According to PBEsol, BiPO4 (space group Cmcm, #63) (at a pressure of 6 GPa) has a lattice parameter a of 6.878 Å, a lattice parameter b of 6.225 Å, a unit cell dimension c of 7.039 Å, a mass density of 6.699 g/cc, a ⟨dNN⟩ of 1.676 Å and a shortest P–neighbor distance in the first coordination shell of 1.540 Å. In experiments on BiPO4 (P21/m) at ambient pressure, the density is 6.323 g/cm³.
According to PBE+U, Gd2Ag5Al5 (space group Pmmm) has a lattice parameter a of 4.444 Å, a lattice parameter b of 5.465 Å and a unit cell dimension c of 9.605 Å.
At the LDA level, SnGe5N8 (space group R-3m) (at 2 GPa) shows a lattice parameter a of 5.851 Å, a unit cell dimension c of 14.45 Å, a mass density of 6.904 g/cc, a ⟨dNN⟩ of 1.927 Å, a shortest Sn–neighbor distance in the first coordination shell of 2.085 Å and a longest Sn–neighbour distance in the first coordination sphere of 2.085 Å.
At the PBE+U level, GdMn4Zn8 (space group I4/mmm, #139) shows a lattice parameter a of 8.775 Å and a unit cell dimension c of 5.323 Å.
At the PBE level, TiW (space group P4/mmm, #123) shows a lattice parameter a of 2.685 Å, a unit cell dimension c of 4.587 Å, a mass density of 11.64 g/cc, a ⟨dNN⟩ of 2.685 Å and a shortest W–X distance (X any atom) of 2.685 Å.
According to PBE+D3(BJ), Hf2S2SeTe (space group P3m1) (-1.2% biaxial strain in the (0001) plane) has a lattice parameter a of 3.560 Å, a unit cell dimension c of 12.80 Å, a mass density of 7.421 g/cc, a ⟨dNN⟩ of 2.622 Å, a shortest S–neighbor distance in the first coordination shell of 2.510 Å and a longest S–neighbour distance in the first coordination sphere of 2.555 Å.
At the LDA level, ordered ZnS0.75Se0.25 (space group P3m1, #156) shows a lattice parameter a of 3.786 Å, a unit cell dimension c of 12.42 Å, a mass density of 4.705 g/cc, a ⟨dNN⟩ of 2.303 Å, a shortest Se–neighbor distance in the first coordination shell of 2.367 Å and a longest Se–neighbour distance in the first coordination sphere of 2.411 Å.
At the PBE+D3(BJ) level, ordered TlAlS0.5Se1.5 (space group P3m1, #156) shows a lattice parameter a of 3.868 Å, a unit cell dimension c of 16.15 Å, a mass density of 5.806 g/cc and a ⟨dNN⟩ of 2.555 Å.
According to PBE, YSc2AlN4 (space group I-4m2, #119) has a lattice parameter a of 4.590 Å, a unit cell dimension c of 8.973 Å, a mass density of 4.599 g/cc and a ⟨dNN⟩ of 2.191 Å.
According to LDA, ordered Zr0.25Ti0.75O2 (space group Cmmm, #65) has a lattice parameter a of 6.494 Å, a lattice parameter b of 6.549 Å, a unit cell dimension c of 6.003 Å, a mass density of 4.720 g/cc, a ⟨dNN⟩ of 1.945 Å and a shortest O–neighbor distance in the first coordination shell of 1.918 Å.
According to PBE, Zr2NiP2 (space group P6_3/mmc, #194) has a lattice parameter a of 3.775 Å and a unit cell dimension c of 13.06 Å. Experiment gives it a = 3.772, c = 12.886 Å (hexagonal Zr2NiP2 type, 300 K, powder XRD).
According to PBEsol, BaSrTiO4 (space group I4mm, #107) has a lattice parameter a of 3.939 Å, a unit cell dimension c of 12.95 Å, a mass density of 5.569 g/cc and a ⟨dNN⟩ of 2.155 Å.
According to r2SCAN, AgTe2Se (space group I4/mmm) (-4.5% uniaxial strain along [001]) has a lattice parameter a of 5.899 Å, a unit cell dimension c of 5.861 Å, a mass density of 7.198 g/cc, a ⟨dNN⟩ of 2.931 Å, a shortest Te–neighbor distance in the first coordination shell of 2.931 Å and a longest Te–neighbour distance in the first coordination sphere of 2.950 Å.
According to PBE, RuCoNi2Si8 (space group P2/m, #10) (at a pressure of 5 GPa) has a lattice parameter a of 6.685 Å, a lattice parameter b of 3.788 Å, a unit cell dimension c of 6.694 Å, a mass density of 5.245 g/cc, a ⟨dNN⟩ of 2.315 Å and a shortest Co–neighbor distance in the first coordination shell of 2.275 Å.
According to PBE, TaRu3 (space group Pm-3m, #221) has a lattice parameter a of 3.897 Å, a mass density of 13.58 g/cc and a ⟨dNN⟩ of 2.756 Å.
According to r2SCAN, Hf3C2 (space group P63/mmc) (at 3 GPa) has a lattice parameter a of 3.248 Å, a unit cell dimension c of 16.18 Å, a mass density of 12.56 g/cc, a ⟨dNN⟩ of 2.227 Å, a shortest Hf–neighbor distance in the first coordination shell of 2.202 Å and a longest Hf–neighbour distance in the first coordination sphere of 2.329 Å.
According to PBEsol, HfZr2Ni3Al3 (space group Amm2, #38) (under biaxial strain of +1.5% in the (001) plane) has a lattice parameter a of 3.492 Å, a lattice parameter b of 11.98 Å, a unit cell dimension c of 6.757 Å, a mass density of 7.257 g/cc, a ⟨dNN⟩ of 2.553 Å and a shortest Al–neighbor distance in the first coordination shell of 2.436 Å.
According to PBEsol, InAlN2 (space group R-3m) (-0.5% biaxial strain in the (0001) plane) has a lattice parameter a of 3.060 Å, a unit cell dimension c of 15.30 Å, a mass density of 6.817 g/cc, a ⟨dNN⟩ of 2.133 Å, a shortest N–neighbor distance in the first coordination shell of 2.083 Å and a longest N–neighbour distance in the first coordination sphere of 2.284 Å.
According to LDA, Hf2NbCr2N5 (space group R3m, #160) has a lattice parameter a of 3.066 Å, a unit cell dimension c of 35.97 Å, a mass density of 10.61 g/cc, a ⟨dNN⟩ of 2.115 Å, a shortest Hf–neighbor distance in the first coordination shell of 2.169 Å and a longest Hf–neighbour distance in the first coordination sphere of 2.223 Å.
According to PBE, Pt2NiCu3 (space group P-3m1, #164) (under biaxial strain of +2% in the (0001) plane) has a lattice parameter a of 2.745 Å, a unit cell dimension c of 12.51 Å, a mass density of 13.01 g/cc, a ⟨dNN⟩ of 2.587 Å, a shortest Ni–neighbor distance in the first coordination shell of 2.634 Å and a longest Ni–neighbour distance in the first coordination sphere of 2.745 Å.
According to PBE+D3(BJ), WVS2Se2 (space group P-6m2) has a lattice parameter a of 3.217 Å, a unit cell dimension c of 12.10 Å, a mass density of 6.994 g/cc, a ⟨dNN⟩ of 2.443 Å, a shortest S–neighbor distance in the first coordination shell of 2.361 Å and a longest S–neighbour distance in the first coordination sphere of 2.361 Å.
At the PBE+U level, Gd3Al2P4 (space group C2/c, #15) shows a lattice parameter a of 12.61 Å, a lattice parameter b of 9.852 Å, a unit cell dimension c of 6.217 Å and a conventional-cell β of 93.30 deg.
At the PBE level, D019 Fe3Sn (space group P63/mmc) (+1% biaxial strain in the (0001) plane) shows a lattice parameter a of 5.518 Å, a unit cell dimension c of 4.280 Å, a mass density of 8.422 g/cc, a ⟨dNN⟩ of 2.548 Å, a shortest Sn–neighbor distance in the first coordination shell of 2.764 Å and a longest Sn–neighbour distance in the first coordination sphere of 2.769 Å. As measured, unstrained Fe3Sn (Ni3Sn type (D0_19), P63/mmc) has a = 5.458, c = 4.361 Å (X-ray diffraction).
At the PBE+U level, RbPtNiF5 (space group Imma) shows a lattice parameter a of 6.375 Å, a lattice parameter b of 7.508 Å and a unit cell dimension c of 10.71 Å.